Simulation summary

rhombohedral InGa$_3$AlSb$_5$ in R3m, +2% (0001) biaxial strain, out-of-plane dimension fixed / HISS / calculated bandgap energy: 0.64 eV
2H-NbS$_2$, +2% [11$\bar{2}$0] uniaxial strain / HSE06+D3(BJ) / calculated bandgap energy: 0.00 eV [expt.: unstrained NbS2 (P63/mmc): band gap = 0 eV (a metal, no gap)]
tetragonal ScAlN$_2$ in I4$_1$/amd, -3% equibiaxial strain in (110) / DFT-PBEsol / calculated bandgap energy: 0.59 eV
Sc3AlSi2 in Immm / DFT-PBEsol / calculated bandgap energy: 0.00 eV